CuO (Cc): calculated and measured properties

Volume: calculated: r2SCAN+U 10.03 Å³/atom | experiment: 10.19 Å³/atom (diffraction); 10.16 Å³/atom (diffraction)